MACE-MPA-0 (machine-learned potential) run on Ni₅Mo (Cmmm) finished: E_f = 0.0 eV per atom
MACE-MPA-0 (machine-learned potential) run on HgK₂Te₂ (I4/mmm) (remark: doubtful: it relaxed to a cell whose proportions differ from the given one's by over 8%) finished: elastic stiffness coefficient c44 = 1.62 GPa, ν_VRH = 0.287, vL (polycrystal) = 2.047 km s⁻¹, transverse sound velocity vt of the polycrystalline aggregate = 1.119 km s⁻¹, θD from elastic constants = 100.7 K
Tersoff (force field) run on Ge₃Si₇ (R3m), biaxial ε∥ = -0.75%, (0001) plane (remark: without LO-TO splitting) finished: top zone-centre optical mode = 527 cm⁻¹ [experimental value: Ge3Si7 (alloy, Fd-3m): highest zone-centre phonon 499 cm⁻¹ (film, Raman)]
PET-OMat-S (machine-learned potential) run on Ga₄Co₃Mn (P4/mmm) finished: elastic stiffness coefficient c44 = 92.09 GPa, ν_VRH = 0.309, vL (polycrystal) = 5.223 km s⁻¹, transverse sound velocity vt of the polycrystalline aggregate = 2.745 km s⁻¹, θD from elastic constants = 395.4 K
r2SCAN+D3(BJ) run on Ga₄PAs₂Sb (P4̄m2) finished: E_f = -0.4 eV per atom
DFT (r2SCAN) run on HgLuYO₂ (I4mm) finished: electronic DOS in a window of about ±0.2 eV centered on the Fermi energy = 0.206 states/eV per atom
hybrid DFT (HSE06) run on In₅P₃As₂ (Cm), pressurized to 2 GPa finished: calculated energy gap = 1.2 eV [experimental value: In5P3As2 (alloy, F-43m): band gap 0.93 eV (film, 4 K, photoluminescence)]
r2SCAN+D3(BJ)-ATM run on Zn₂TiSi (P4/mmm) finished: basal-plane ρλ = 13.23 10⁻¹⁶ Ω m², ρ0 × λ (∥ c) = 18.92 10⁻¹⁶ Ω m²